Simulation summary

formula, symmetry, system, experiment, functional, result
NiAs-type MgTe, P63/mmc, "Si substituting for Te, 1 in 24", -, HSE06, lattice constant a 4.172 Å; lattice constant c 6.883 Å; mean distance from the doped site to its 6 nearest neighbours 2.878 Å; change in volume per atom -0.560 %
TlMnAlF6, "P312, No. 149", -, -, r2SCAN, lattice constant a 5.333 Å; lattice constant c 5.916 Å
A15 V3Si, -, "chromium dopant on a vanadium site, x_Cr = 16.7%", -, r2SCAN, lattice constant a 4.641 Å; mean distance from the doped site to its 14 nearest neighbours 2.692 Å; change in volume per atom -2.364 %
SrMg2H6, P-31m, -, -, HSE06, lattice constant a 5.132 Å; lattice constant c 5.133 Å; density 2.018 g/cm³; mean distance to the nearest neighbour 1.998 Å; shortest distance between two atoms 1.944 Å
Ruddlesden-Popper Ba2SnO4, I4/mmm, "P substituting for O (next to 2 Sn), 1 in 20", -, HSE06, lattice constant a 4.259 Å; lattice constant c 13.25 Å; mean distance from the doped site to its 2 nearest neighbours 2.411 Å; change in volume per atom 5.126 %
HfZrTa2Ge2, "I4mm, No. 107", -, -, r2SCAN, lattice constant a 3.865 Å; lattice constant c 14.81 Å
Al2C, "P6_3/mmc, No. 194", "zinc dopant on an aluminum site, on 1 of 36 sublattice sites", -, r2SCAN, lattice constant a 3.134 Å; lattice constant c 9.289 Å; mean distance from the doped site to its 3 nearest neighbours 2.222 Å; change in volume per atom 0.372 %
AgAlO2, "P6_3/mmc, No. 194", "platinum dopant on an aluminum site, x_Pt = 25%", -, r2SCAN, lattice constant a 2.931 Å; lattice constant c 12.57 Å; mean distance from the doped site to its 6 nearest neighbours 2.074 Å; change in volume per atom 6.195 %
Ag2TeS3, Cc, -, "a = 6.783, b = 11.567, c = 7.693 Å (single crystal, 300 K, single-crystal X-ray diffraction, on the paper's own axes)", HSE06, lattice constant a 6.845 Å; lattice constant b 11.65 Å; lattice constant c 8.006 Å; density 5.007 g/cm³; mean distance to the nearest neighbour 2.420 Å; β of the conventional cell 114.0 °
BeZn3Se4, "R3m, No. 160", -, -, r2SCAN, lattice constant a 3.921 Å; lattice constant c 38.51 Å
Sc3Cu2Zn3, "P-62m, No. 189", -, -, r2SCAN, lattice constant a 6.719 Å; lattice constant c 3.505 Å
Rh2In2Sn, "P4/mbm, No. 127", -, -, r2SCAN, lattice constant a 7.030 Å; lattice constant c 3.778 Å
InAl2PSb2, "P3m1, No. 156", -, -, r2SCAN, lattice constant a 4.281 Å; lattice constant c 10.61 Å
reidite (ZrSiO4), "I4_1/a, No. 88", "tin dopant on a silicon site, on 1 of 4 sublattice sites", -, HSE06, lattice constant a 4.837 Å; lattice constant c 10.50 Å; mean distance from the doped site to its 4 nearest neighbours 1.928 Å; change in volume per atom 4.704 %
Hf3S5Se, "Cm, No. 8", -, -, HSE06+D3, lattice constant a 13.72 Å; lattice constant b 3.636 Å; lattice constant c 8.770 Å; density 6.143 g/cm³; mean distance to the nearest neighbour 2.538 Å; β of the conventional cell 106.8 °
Cd7S4Se3, "R3, No. 146", "phosphorus dopant on a sulfur site (site 1 of 2), on 1 of 8 sublattice sites", -, r2SCAN, lattice constant a 10.41 Å; lattice constant c 9.640 Å; mean distance from the doped site to its 6 nearest neighbours 2.717 Å; change in volume per atom 0.125 %
ZrO2, "Pca2_1, No. 29", -, "a = 5.26, b = 5.068, c = 5.077 Å (diffraction, on the paper's own axes)", r2SCAN, lattice constant a 5.287 Å; lattice constant b 5.073 Å; lattice constant c 5.098 Å
Nb3MoN4, P-6m2, -, -, r2SCAN, lattice constant a 2.953 Å; lattice constant c 11.12 Å
Li2PbSnS2Se2, "C2, No. 5", "phosphorus dopant on a sulfur site, on 1 of 8 sublattice sites", -, HSE06, lattice constant a 10.69 Å; lattice constant b 6.880 Å; lattice constant c 6.739 Å; mean distance from the doped site to its 3 nearest neighbours 2.584 Å; change in volume per atom -0.028 %
YTaGe, I4/mmm, "Nb substituting for Ta, 1 in 10", -, r2SCAN, lattice constant a 4.013 Å; lattice constant c 15.73 Å; mean distance from the doped site to its 8 nearest neighbours 2.829 Å; change in volume per atom 0.030 %
Ta3AsP2, "P-6m2, No. 187", -, -, r2SCAN, lattice constant a 3.347 Å; lattice constant c 10.08 Å
Ru4Zn2SnGe, "P4/mmm, No. 123", -, -, r2SCAN, lattice constant a 4.294 Å; lattice constant c 6.128 Å
Ba2AgZn3Sb4, C222, "Al substituting for Zn (4-fold site), 1 in 9", -, PBEsol, lattice constant a 7.044 Å; lattice constant b 7.109 Å; lattice constant c 10.31 Å; mean distance from the doped site to its 4 nearest neighbours 2.845 Å; change in volume per atom 0.705 %
WMoNi2, "P4/mmm, No. 123", "tantalum dopant on a tungsten site, on 1 of 8 sublattice sites", -, r2SCAN, lattice constant a 3.733 Å; lattice constant c 3.744 Å; mean distance from the doped site to its 12 nearest neighbours 2.667 Å; change in volume per atom 0.410 %
La9In3C2, "P-3m1, No. 164", -, -, r2SCAN, lattice constant a 7.326 Å; lattice constant c 9.033 Å
Mg2SnSiP4, I-4, "Ga substituting for Sn, 1 in 8", -, r2SCAN, lattice constant a 5.792 Å; lattice constant c 10.84 Å; mean distance from the doped site to its 4 nearest neighbours 2.378 Å; change in volume per atom -0.696 %
Rb2Ag2SeTe, "P-6m2, No. 187", "copper dopant on a silver site (next to 3 Te), on 1 of 8 sublattice sites", -, r2SCAN, lattice constant a 4.652 Å; lattice constant c 10.14 Å; mean distance from the doped site to its 3 nearest neighbours 2.557 Å; change in volume per atom -1.421 %
stannite Cu2CdGeTe4, -, "gallium dopant on a cadmium site, on 1 of 5 sublattice sites", -, r2SCAN, lattice constant a 6.164 Å; lattice constant c 12.04 Å; mean distance from the doped site to its 4 nearest neighbours 2.692 Å; change in volume per atom -0.132 %
MAX-phase Ta2GaC, -, "tin dopant on a gallium site, on 1 of 8 sublattice sites", -, r2SCAN, lattice constant a 3.117 Å; lattice constant c 13.64 Å; mean distance from the doped site to its 12 nearest neighbours 2.994 Å; change in volume per atom 1.272 %
Pt2ZnGa2, "P-3m1, No. 164", "silver dopant on a platinum site, x_Ag = 5.56%", -, r2SCAN, lattice constant a 4.249 Å; lattice constant c 5.192 Å; mean distance from the doped site to its 11 nearest neighbours 2.765 Å; change in volume per atom 0.518 %
Y3FeAl3Si2, "P-62m, No. 189", "nickel dopant on a silicon site, on 1 of 6 sublattice sites", -, r2SCAN, lattice constant a 6.834 Å; lattice constant c 4.178 Å; mean distance from the doped site to its 9 nearest neighbours 2.828 Å; change in volume per atom -0.857 %
Ni2AuSn4, "R-3m, No. 166", "palladium dopant on a tin site (10-fold site), on 1 of 16 sublattice sites", -, r2SCAN, lattice constant a 4.196 Å; lattice constant c 26.74 Å; mean distance from the doped site to its 10 nearest neighbours 2.840 Å; change in volume per atom -1.403 %